- Ni<sub>2</sub>TaTeSe (No. 62): r2SCAN+rVV10 volume 18.5 Å³/atom
- Ni<sub>2</sub>Si<sub>0.5</sub>Ge<sub>0.5</sub>O<sub>4</sub> (No. 227), randomly substituted solid solution: r2SCAN+U volume 9.7 Å³/atom
- LuNiO3 (P21/c): r2SCAN+U volume 10.3 Å³/atom [expt.: volume = 10.31 Å³/atom (diffraction)]
- ScNi1.5Pd0.5Sn (Fm-3m), random alloy: r²SCAN volume 15.6 Å³/atom
- Cu<sub>0.25</sub>Ag<sub>0.75</sub>GaTe<sub>2</sub> (No. 122), randomly substituted solid solution: r2SCAN+rVV10 volume 29.3 Å³/atom
- Ni<sub>0.25</sub>Fe<sub>0.75</sub>WO<sub>4</sub> (No. 13), randomly substituted solid solution: r2SCAN+U volume 11.1 Å³/atom
- Ni<sub>0.875</sub>Zn<sub>0.125</sub>TiO<sub>3</sub> (No. 148), randomly substituted solid solution: r2SCAN+U volume 10.2 Å³/atom
- SmMo6S8 (R-3): r²SCAN volume 18.4 Å³/atom
- Ga<sub>0.5</sub>Fe<sub>0.5</sub>N (No. 216), randomly substituted solid solution: r²SCAN volume 11.3 Å³/atom
- RuLa<sub>2</sub>C (No. 71): r2SCAN+rVV10 volume 26.2 Å³/atom
- H-type lanthanum disilicate: r²SCAN volume 13.2 Å³/atom [expt.: volume = 13.17 Å³/atom (diffraction)]
- Co<sub>0.75</sub>Mg<sub>0.25</sub>F<sub>2</sub> (No. 136), randomly substituted solid solution: r2SCAN+U volume 11.5 Å³/atom
- GaInO<sub>3</sub> II: r²SCAN volume 11.5 Å³/atom [expt.: volume = 11.42 Å³/atom (diffraction)]
- Sr2V0.75Cr0.25O4 (I4/mmm), random alloy: r2SCAN+U volume 13.2 Å³/atom
- (Bi<sub>0.75</sub>Tb<sub>0.25</sub>)<sub>2</sub>S<sub>3</sub> (No. 62), randomly substituted solid solution: r2SCAN+rVV10 volume 23.9 Å³/atom
- Ti<sub>5</sub>Si<sub>2.25</sub>Ga<sub>0.75</sub> (No. 193), randomly substituted solid solution: r²SCAN volume 15.6 Å³/atom
- HfHSeI (No. 160): r2SCAN+rVV10 volume 20.5 Å³/atom
- AgIn<sub>0.633</sub>Al<sub>0.367</sub>O<sub>2</sub> (No. 166), randomly substituted solid solution: r²SCAN volume 13.3 Å³/atom
- InAlN (In content 11.7%) (No. 186), randomly substituted solid solution: r²SCAN volume 10.9 Å³/atom
- Y0.25La0.75B4 (P4/mbm), random alloy: r²SCAN volume 11.0 Å³/atom
- Cu<sub>2</sub>HgGe<sub>0.133</sub>Sn<sub>0.867</sub>S<sub>4</sub> (No. 121), randomly substituted solid solution: r²SCAN volume 21.1 Å³/atom
- Mo<sub>0.5</sub>Ta<sub>0.5</sub>Se<sub>2</sub> (No. 194), randomly substituted solid solution: r2SCAN+rVV10 volume 21.5 Å³/atom
- Ca<sub>4</sub>Bi<sub>0.467</sub>As<sub>1.533</sub>O (No. 139), randomly substituted solid solution: r2SCAN+rVV10 volume 23.3 Å³/atom
- Sn<sub>4</sub>AuNi<sub>3</sub>Ce<sub>2</sub> (No. 115): r²SCAN volume 20.8 Å³/atom